Simulation summary

At the r2SCAN+SOC level, the Ti-Co compound Ti2Co [I4/mmm, No. 139] shows a total magnetic moment per atom of 0.18 Bohr magnetons per atom.

At the HSE06+D3(BJ) level, VHf2S2Se3Te [Cm, No. 8] shows a total magnetic moment per atom of 0.16 Bohr magnetons per atom.

According to TPSS, B19 AuTi ((100) plane strained biaxially by -1%) has a total magnetic moment per atom of 0.48 Bohr magnetons per atom.

At the optB88-vdW level, calcium rhodium platinum oxide (CaRhPtO6) [P312, No. 149] shows a total magnetic moment per atom of 0.32 Bohr magnetons per atom.

At the HSE06 level, the Ti-Co-In compound Ti2CoIn [F-43m, No. 216] (remark: doubtful) shows a total magnetic moment per atom of 0.51 Bohr magnetons per atom.

According to SCAN, the Ti-Mn-Fe compound Ti3MnFe2 [P4/mmm, No. 123] (P = 2 GPa) has a total magnetic moment per atom of 0.09 Bohr magnetons per atom.

According to HSE06, full-Heusler FeCo2Si ((001) plane strained biaxially by +1.5%) has a total magnetic moment per atom of 1.50 Bohr magnetons per atom. In experiments on unstrained FeCo2Si (Fm-3m), the saturation moment per atom is 1.482 μB (powder, 4.2 K, SQUID magnetometry).

At the r2SCAN level, C38-type manganese aluminum germanide ((110) plane strained biaxially by -1%) shows a total magnetic moment per atom of 0.78 Bohr magnetons per atom. Measurements on unstrained MnAlGe (Cu2Sb type, P4/nmm) find a saturation moment per atom of 0.567 μB (spontaneous moment).

At the r2SCAN level, the Fe-Cu-Pt compound FeCu5Pt2 [I4/mmm, No. 139] (remark: not the ground state) shows a total magnetic moment per atom of 0.47 Bohr magnetons per atom.

According to r2SCAN+D3(BJ), 1T-vanadium diselenide (+2% [0001] uniaxial strain, lateral dimensions fixed) has a total magnetic moment per atom of 0.36 Bohr magnetons per atom.

At the r2SCAN level, yttrium molybdenum oxide (YMoO3) [Pnma, No. 62] (+2.4% [001] uniaxial strain, lateral dimensions fixed) (remark: not the ground state) shows a total magnetic moment per atom of 0.60 Bohr magnetons per atom.

At the HSE06 level, the Hf-Fe-Pd compound HfFe4Pd [F-43m, No. 216] (strained +2.25% in shear between [110] and [001]) shows a total magnetic moment per atom of 1.73 Bohr magnetons per atom.

At the PBEsol+SOC level, sodium lanthanum vanadium oxide (NaLaVO4) [P4/nmm, No. 129] (remark: not the ground state) shows a total magnetic moment per atom of 0.11 Bohr magnetons per atom.

At the r2SCAN+rVV10 level, CuSiSO2 [Pmc21] (at 2 GPa) (remark: doubtful: the k-mesh, or the interpolation on it, may be too coarse) shows a total magnetic moment per atom of 0.08 Bohr magnetons per atom.

According to HISS, iron copper sulfide (FeCu4S4) [I-42m, No. 121] (+2% axial strain in the [001] direction) has a total magnetic moment per atom of 0.44 Bohr magnetons per atom.

According to r2SCAN+rVV10, the Co-Pt-Cu compound CoPtCu2 [C2/m, No. 12] has a total magnetic moment per atom of 0.48 Bohr magnetons per atom.

At the r2SCAN level, Ti2CuPd5 [I4/mmm] shows a total magnetic moment per atom of 0.15 Bohr magnetons per atom.

According to HSE06, barium iron oxide (BaFe2O6) [P-31m, No. 162] (remark: not the ground state) has a total magnetic moment per atom of 0.67 Bohr magnetons per atom.

According to PBEsol, the Mg-Gd compound Mg5Gd [P2/m, No. 10] has a total magnetic moment per atom of 1.26 Bohr magnetons per atom.

According to HSE06, monoclinic nickel tungstate ((010) plane strained biaxially by +0.75%) (remark: not the ground state) has a total magnetic moment per atom of 0.33 Bohr magnetons per atom.

According to SCAN+rVV10, CoC2N2S2 [C2/m, No. 12] has a total magnetic moment per atom of 0.43 Bohr magnetons per atom.

At the PBEsol level, the Mn-Pd compound MnPd5 [P-62m, No. 189] (strained +4.5% in shear between [1-100] and [11-20]) (remark: not the ground state) shows a total magnetic moment per atom of 0.81 Bohr magnetons per atom.

At the v2-sregTM level, PtVTe3S [P3m1] shows a total magnetic moment per atom of 0.26 Bohr magnetons per atom.

According to AM05, the Zr-V-In compound Zr2VIn3 [R-3m, No. 166] (constrained to the Zr2VAl3 lattice) has a total magnetic moment per atom of 0.11 Bohr magnetons per atom.